| Crystal | Symmetry | System | Theory | Remark | Highest phonon wavenumber at q = 0 (without LO–TO splitting) [cm-1] | experimental value |
|---|---|---|---|---|---|---|
| Sc2CrN2O2 | P-6m2, hexagonal | - | MACE-MPA-0 (machine-learned potential) | without LO-TO splitting | 569 | - |
| chalcopyrite BeGeP2 | - | - | PET-OMat-S (machine-learned potential) | without LO-TO splitting | 600 | - |
| MoTe2 | - | sheet, +2.4% biaxial strain in its plane | Stillinger-Weber (force field) | without LO-TO splitting | 332 | - |
| 15R-SiC | - | - | DFT (PBEsol) | without LO-TO splitting | 921 | highest zone-centre phonon = 965 cm⁻¹ (15R, Raman) |
| KCeTiO4 | P4/nmm | - | MACE-MPA-0 (machine-learned potential) | without LO-TO splitting | 832 | - |
| hexagonal NiSe | - | - | PET-OMat-S (machine-learned potential) | without LO-TO splitting | 221 | - |
| tetragonal CsO2 | I4/mmm | - | DFT (PBEsol) | without LO-TO splitting | 1189 | highest zone-centre phonon = 1136 cm⁻¹ (single crystal, Raman) |
| NiSi2 | Fm-3m | -4.5% uniaxial strain along [001] | DFT (PBEsol) | without LO-TO splitting | 390 | - |